DFT results

formula & space group & system & experimental value & theory & remark & result \\
\hline
Ag$_{2}$Cu$_{5}$Al$_{5}$ & P3m1, #156 & - & - & HSE06 & - & energy of formation -0.02 eV/atom \\
TiCoAl & Cmcm, #63 & (001) surface plane, 4.0 Å thick & - & optB86b-vdW & doubtful: it includes the strain energy of another functional's geometry & surface energy 2.20 J/m2 \\
NbTe2 & P-6m2 & - & NbTe2 (C2/m): volume = 26.20 Å³/atom (diffraction) & rVV10 & - & volume 27.8 Å³/atom \\
Nb$_{4}$InGaB$_{2}$ & P$\bar{6}$m2, #187 & - & - & r2SCAN & - & density of states within about 0.4 eV of the Fermi level 0.312 states/eV per atom \\
Sc4PtNi3 & R-3m & - & - & PBEsol & - & density of states within about 0.2 eV of the Fermi level 0.665 states/eV per atom; shear modulus (Hill average) 48.90 GPa; Young's modulus (Hill average) 130.0 GPa; elastic constant C11 195.1 GPa; elastic constant C12 96.98 GPa; elastic constant C13 89.57 GPa \\
Mn3Fe2Ge3 & Fmmm & - & - & optB86b-vdW+SOC & - & density of states within about 0.4 eV of the Fermi level 0.869 states/eV per atom; largest spin moment on one atom 2.261 μB; largest orbital moment on one atom, in size 0.018 μB \\
TiGeO4 & C2/m & (100) surface, 9.3 Å film & - & r2SCAN & - & electron affinity 4.06 eV \\
V$_{6}$MoWMn$_{8}$ & Fmmm, #69 & - & - & PET-OMat-S (machine-learned potential) & - & volume 12.3 Å³/atom \\
Mg$_{4}$Bi$_{3}$ & I$\bar{4}$3d, #220 & $\mathrm{V_{Mg}}$[0] defect, calculated in a cell of 28 atoms & - & r2SCAN & - & mean outward shift of the defect site's first shell of neighbours -0.002 Å; largest shift of a host atom 0.169 Å \\
VPd$_{6}$Au$_{2}$ & C2/m, #12 & - & - & PBEsol & - & net moment 0.09 μB/atom \\
YCoRuGe2 & I-4m2 & (100) surface, 10.1 Å film & - & HSE06 & - & density of states within about 0.2 eV of the Fermi level 0.432 states/eV per atom \\
RbCdZrF7 & Cmcm & Cs substituting for Rb, 1 in 4 & - & HISS & - & theoretical widest gap near the Fermi level 8.620 eV; theoretical gap between filled and empty levels 8.620 eV \\
Ca6IrAg5 & Cmmm & (010) surface, 7.6 Å film & - & MACE-MPA-0 (machine-learned potential) & - & surface energy 0.51 J/m2 \\
Sc2MnRh3 & Cmmm & (100) surface, 6.5 Å film & - & HSE06 & - & work function 4.10 eV \\
MgHgZn$_{2}$S$_{4}$ & Cm, #8 & - & - & PBEsol+D3(BJ) & doubtful: it includes the strain energy of another functional's geometry & energy of formation -0.82 eV/atom \\
TiTa$_{2}$WN$_{4}$ & P3m1, #156 & (11$\bar{2}$0) surface plane, 7.2 Å thick & - & PET-OMat-S (machine-learned potential) & - & surface energy 2.42 J/m2 \\
Y3AsS2 & Immm & - & - & r2SCAN & - & lattice constant a 3.989 Å; lattice constant b 5.633 Å; lattice constant c 11.92 Å; density 5.030 g/cm³; mean distance to the nearest neighbour 2.810 Å; shortest distance between two atoms 2.808 Å \\
KAu$_{2}$PSe$_{4}$ & I222, #23 & - & - & HSE06 & - & theoretical widest gap near the Fermi level 1.761 eV; theoretical gap between filled and empty levels 1.761 eV \\
SrCa$_{2}$Ag$_{9}$ & C2/m, #12 & $\mathrm{Ca_{i}}$[0] defect, calculated in a cell of 36 atoms & - & optB88-vdW & - & density of states within about 0.4 eV of the Fermi level 0.455 states/eV per atom \\
CoTa$_{2}$Se$_{6}$ & C2/m, #12 & - & - & r2SCAN+rVV10 & - & density of states within about 0.4 eV of the Fermi level 0.462 states/eV per atom \\
Mg$_{4}$In$_{3}$ & P6$_{3}$/m, #176 & $\mathrm{Pb_{Mg}}$ defect (next to 9 In and 3 Mg), 1/16 substitution & - & rev-vdW-DF2 & doubtful: it includes the strain energy of another functional's geometry & substitution energy 0.38 eV \\
Sb$_{2}$Sc$_{2}$Se$_{3}$Te$_{3}$ & Cm, #8 & - & - & HSE06+D3 & - & theoretical band gap 0.86 eV \\
wolframite-type scandium tantalate & - & $\mathrm{Hf_{Ta}}$ defect, 1/4 substitution & - & LDA & - & theoretical widest gap near the Fermi level 4.009 eV; theoretical gap between filled and empty levels 0.000 eV \\
CsCl-type RhIn & Pm$\bar{3}$m, #221 & $\mathrm{Ru_{In}}$ defect, 1/16 substitution & - & PBEsol & doubtful & density of states within about 0.4 eV of the Fermi level 0.597 states/eV per atom; net spin moment of the cell 2.562 μB; largest spin moment on one atom 1.660 μB \\